## AsTaS4 [Cmmm]
LAK results
mean density of states in a window of roughly ±0.2 eV centred on E_F: 0.188 states/eV per atom

## rh-In2O3, +1% equibiaxial strain in (0001)
DFT-PBE results
out-of-plane strain ε_⊥ for the (0001) orientation: -0.983 %

## Al8 As7 Sb1 [Pm, No. 6], under uniaxial strain of +1.2% in the [010] direction
DFT (LDA) results
effective mass of electrons: 0.14 mₑ

## hexagonal ErSi2, -3% equibiaxial strain in (0001)
DFT-PBEsol results
out-of-plane strain ε_⊥ for the (0001) orientation: 3.044 %

## Cd1 Hg1 S6 Zr2 [R32, No. 155]
DFT (LDA) results
theoretical E_g^dir: 1.090 eV

## Cd5 Hg1 Se2 Te4 [P3m1, No. 156]
PET-MAD-S 1.6 (machine-learned potential) results
min. optical phonon freq. at Γ (imag. as negative): 10.68 cm-1

## C3 Si5 [Cm, No. 8]
DFT-PBEsol results
volume: 12.5 Å^3/atom

## chalcopyrite MgSnP2
DFT (LDA) results
effective mass of electrons: 0.10 mₑ

## PbGePBr [Pmn21], -1% biaxial strain in the (010) plane
rev-vdW-DF2 results
cell length a: 3.832 angstrom
unit cell dimension b: 11.54 angstrom
c-axis lattice parameter: 4.573 angstrom
theoretical density: 6.415 g/cc
⟨d_NN⟩: 2.654 angstrom
shortest P nearest-neighbour distance: 2.387 angstrom

## Fe9Pt2Ge [Cmmm], -1.5% uniaxial strain along [100]
PET-OMat-S (machine-learned potential) results
volume: 12.7 Å^3/atom

## P2 Sr1 [I4/mmm, No. 139]
DFT-PBE results
remark: without LO-TO splitting
top zone-centre optical mode: 584 cm-1

## As1 Cl2 K1 Mo1 [P-6m2, No. 187], lattice fixed to that of KTiAsCl2
DFT-PBE results
theoretical energy gap: 0.00 eV

## Pt2 Sc1 V1 [Amm2, No. 38], lattice fixed to that of ScTaPt2
DFT-PBEsol results
mean density of states in a window of roughly ±0.2 eV centred on E_F: 0.871 states/eV per atom
avg. Fermi velocity v_F: 2.252 10⁵ m/s
degree of spin polarisation around E_F: -4.58 %
largest atomic spin magnetic moment: 0.788 μB

## Al4 S1 Se3 [P3m1, No. 156], (0001) plane strained biaxially by +3%, remaining dimensions unchanged
PBE+D3(BJ) results
⟨d_NN⟩: 2.451 angstrom
shortest S nearest-neighbour distance: 2.388 angstrom
first-shell S bond distance (max.): 2.388 angstrom

## O9 Ta2 Zn4 [P-3c1, No. 165], (0001) plane strained biaxially by -1.5%, remaining dimensions unchanged
DFT (LDA) results
theoretical E_g^dir: 3.129 eV

## Ba2 O6 Sc1 Ta1 [Pmm2, No. 25], under uniaxial strain of -3% in the [100] direction
DFT-PBEsol results
remark: doubtful
effective mass of electrons: 0.73 mₑ

## B2 C1 Mo3 [Amm2, No. 38]
PET-OMAD-S (machine-learned potential) results
remark: without LO-TO splitting
top zone-centre optical mode: 1172 cm-1

## TaNbP2 [Pmm2]
DFT-PBEsol results
mean density of states in a window of roughly ±0.2 eV centred on E_F: 0.180 states/eV per atom

## Ag2 Nb1 O6 Ta1 [R-3, No. 148]
HSE06@PBE results
theoretical E_g^dir: 3.647 eV

## wurtzite SiGe [P63mc, No. 186], +2% equibiaxial strain in (0001)
GFN1-xTB (tight binding) results
remark: without LO-TO splitting
top zone-centre optical mode: 321 cm-1
expt.: Si0.5Ge0.5 (diamond-type random alloy, Fd-3m): highest zone-centre phonon = 490 cm⁻¹ (film, 300 K, Raman scattering)

## Nb1 P1 [I41md, No. 109]
DFT (r2SCAN) results
min. optical phonon freq. at Γ (imag. as negative): 183.9 cm-1

## β-LiPb [Pm-3m]
DFT (LDA) results
mean density of states in a window of roughly ±0.2 eV centred on E_F: 0.337 states/eV per atom
avg. Fermi velocity v_F: 14.14 10⁵ m/s

## O1 Rb1 [P-62m, No. 189], lattice fixed to that of KO
DFT-PBEsol results
static relative permittivity: 6.2

## SnGeSi4N8 [Pm], +1% biaxial strain in the (001) plane
GFN1-xTB (tight binding) results
strain energy: 2.100 meV/atom
⟨σ_∥⟩ (tension positive): 2.853 GPa